First-principles data

Compound, Symmetry, System, Theory, Remark, IP [eV], experimental value
tetragonal AlIn2Sb3, No. 119, "(1 0 0) facet, 9.1 Å thick layer", WC, -, 4.53, -
monoclinic Sn2ZrS6, No. 12, "isolated sheet, 2-layer", HSE06@PBE, -, 7.21, -
In4AlP4Sb, I-4, "(100) surface, 9.3 Å film", PBEsol, -, 4.57, -
monoclinic NaOH, P21/m, "(010) surface, 6.7 Å film", PBEsol, -, 4.13, -
monoclinic scandium tantalate, No. 12, "(0 0 1) facet, 6.5 Å thick layer", PBE, -, 6.59, -
PbSnI6, R3, "sheet, 2 layers", rev-vdW-DF2, -, 6.29, -
InGaZnO4, R3m, "(11-20) surface, 6.6 Å film", LDA, -, 6.61, -
chalcopyrite copper gallium diselenide, -, "(1 1 0) facet, 13.8 Å thick layer", r2SCAN, -, 5.24, -
PbFI, -, "substitutional bismuth impurity at the lead site (Bi_{Pb}) in a sheet, at an equibiaxial in-plane strain of +1.5%, 1 of every 8 replaced", PBE, doubtful, 5.20, -
Li3Sb, Fm-3m, "(110) surface, 18.5 Å film", PBEsol, -, 3.94, "Li3Sb (α, Na3As type, P63/mmc): ionisation energy = 3.9 eV (photoemissive threshold)"
SnGe2SeTe2, P3m1, "(11-20) surface, 4.2 Å film", HSE06@PBE, -, 5.04, -
trigonal AlGa2As2Sb, No. 156, "(11-20) facet, 8.3 Å thick layer", HSE06+D3(BJ), -, 5.32, -
trigonal ordered ZnS0.75Te0.25, No. 156, "(11-20) facet, 9.8 Å thick layer", r2SCAN, -, 5.50, -
β-tin nitride, -, "(0001) facet, 6.9 Å thick layer", HSE06, -, 6.57, Sn3N4 (Fd-3m): ionisation energy = 5.9 eV (film)
rhombohedral ordered Si0.5Sn0.5, No. 166, "(10-11) facet, 3.6 Å film with H-terminated surfaces", PBE, -, 5.14, -
ordered GaTe0.5S0.5, -, isolated sheet, HSE06@PBE, -, 6.02, -
α-quartz germanium dioxide, No. 154, "(0001) facet, 9.5 Å thick layer", PBE+D3, -, 8.18, -
Sc2Ge2S5, P-3m1, "sheet, 1 layer", LDA, -, 6.32, -
wurtzite GaAs, P63mc, "(10-10) surface, 13.7 Å film", r2SCAN, -, 5.09, GaAs (F-43m): ionisation energy = 5.4 eV
rhombohedral Bi2MnTe4, No. 166, "isolated sheet, 2-layer", HSE06, -, 4.81, -
tetragonal InScYN3, No. 107, "(1 1 0) facet, 7.0 Å thick layer", PBEsol, -, 3.75, -
AuI, P42/ncm, "sheet, 2 layers", LDA, -, 4.95, -
tetragonal zirconium germanate, No. 88, "(0 0 1) facet, 7.9 Å thick layer", PBE, -, 7.49, -
rhombohedral B2NP, No. 160, "(11-20) facet, 7.3 Å thick layer", HSE06, -, 5.52, -